orthorhombic GaAl₄As₅ (space group Imm2, orthorhombic) was studied in DFT (r2SCAN), where its high-frequency dielectric constant ε∞ (r2SCAN) equals 8.74.

rhombohedral Rb₄BaBi₂ (space group R3m, rhombohedral) was studied in DFT (r2SCAN), where its high-frequency dielectric constant ε∞ (r2SCAN) equals 6.55.

monoclinic In₃Te₄Cl (space group Cm, monoclinic) was studied in DFT (r2SCAN), where its high-frequency dielectric constant ε∞ (r2SCAN) equals 7.25.

tetragonal rubidium tetraperoxotantalate (Rb₃Ta(O₂)₄) (space group I4̄2m, tetragonal) was studied in DFT (r2SCAN), where its high-frequency dielectric constant ε∞ (r2SCAN) equals 2.61.

When GeO2 (P42/mnm) is measured, the electronic permittivity is 4.1 (in the basal plane). Within DFT (r2SCAN), argutite (germanium dioxide) is found to have a high-frequency dielectric constant ε∞ (r2SCAN) of 4.01.

Experiment gives BaTiO3 (P4mm) an electronic permittivity of 5.76 (square of refractive index). rhombohedral barium titanate (space group R3m, rhombohedral) was studied in DFT (r2SCAN), where its high-frequency dielectric constant ε∞ (r2SCAN) equals 5.39.

cubic Cs₂Pb₂O₃ (space group I2₁3, cubic) was studied in DFT (r2SCAN), where its high-frequency dielectric constant ε∞ (r2SCAN) equals 4.40.

Within DFT (r2SCAN), tetragonal zinc antimonate (ZnSb₂O₆) (space group P4₂/mnm, tetragonal) is found to have a high-frequency dielectric constant ε∞ (r2SCAN) of 4.19.

rhombohedral Ca₂SBr₂ (space group R3̄m, rhombohedral) was studied in DFT (r2SCAN), where its high-frequency dielectric constant ε∞ (r2SCAN) equals 3.52.

Within DFT (r2SCAN), monoclinic Hg₂GeSe₂S₂ (space group P2₁, monoclinic) is found to have a high-frequency dielectric constant ε∞ (r2SCAN) of 8.08.

Within DFT (r2SCAN), monoclinic KTlO (space group C2/m, monoclinic) is found to have a high-frequency dielectric constant ε∞ (r2SCAN) of 4.70.

Within DFT (r2SCAN), monoclinic PdBrCl (space group P2₁/c, monoclinic) is found to have a high-frequency dielectric constant ε∞ (r2SCAN) of 8.80.

orthorhombic Sr₂TaN₃ (space group Cmc2₁, orthorhombic) was studied in DFT (r2SCAN), where its high-frequency dielectric constant ε∞ (r2SCAN) equals 6.02.

Within DFT (r2SCAN), ZnICl (space group Cmc21) is found to have a high-frequency dielectric constant ε∞ (r2SCAN) of 3.37.

orthorhombic LaAcO₂Te (space group Cmcm, orthorhombic) was studied in DFT (r2SCAN), where its high-frequency dielectric constant ε∞ (r2SCAN) equals 5.86.

Within DFT (r2SCAN), orthorhombic tellurium tetrachloride (TeCl₄) (space group Pna2₁, orthorhombic) is found to have a high-frequency dielectric constant ε∞ (r2SCAN) of 4.06.